First-principles data

compound, symmetry, case, functional, remark, result, expt.
intermetallic LaCo2Ga, #194, on the lattice of LaPd2Ga, r²SCAN, -, spin polarization near EF -54.63 %; maximum atom-resolved spin moment 1.543 μB, -
Ce2AgAuSn2, P3m1, -, PBEsol, -, spin polarization near EF 92.46 %; maximum atom-resolved spin moment 0.875 μB, -
intermetallic Sc3Fe2Co6Ni, #166, -, PBEsol, -, spin polarization near EF -36.55 %; maximum atom-resolved spin moment 2.149 μB, -
intermetallic Y2TiPd6, #191, -, HSE06, -, spin polarization near EF 12.56 %, -
TiMoReSe6 (titanium molybdenum rhenium selenide), #156, -, r²SCAN+rVV10, doubtful, spin polarization near EF 33.00 %, -
Co3Ge (cobalt germanide), #63, spins ferromagnetic, PBEsol, -, spin polarization near EF -27.06 %; maximum atom-resolved spin moment 1.568 μB, -
intermetallic NbMnIn, #194, -, PBEsol, doubtful, spin polarization near EF -10.11 %, -
intermetallic DyInCu3Au, #160, -, LDA+U, -, spin polarization near EF -8.10 %; maximum atom-resolved spin moment 5.031 μB, -
V2CoNiSi2 (vanadium cobalt nickel silicide), #115, -, optB88-vdW, doubtful, spin polarization near EF 38.20 %, -
intermetallic IrNi3Cu3, #107, -, PBEsol, -, spin polarization near EF -45.85 %, -
pyrochlore Lu2V2O7, -, at 2 GPa, r²SCAN, -, spin polarization near EF 99.98 %; maximum atom-resolved spin moment 1.009 μB, "Lu2V2O7 (Fd-3m) at ambient pressure: ordered moment = 0.95 μB (powder, for V, 5 K, SQUID saturation moment per V)"
intermetallic EuPt4Ag, #216, -, HISS, not the ground state, spin polarization near EF 15.36 %; maximum atom-resolved spin moment 6.918 μB, -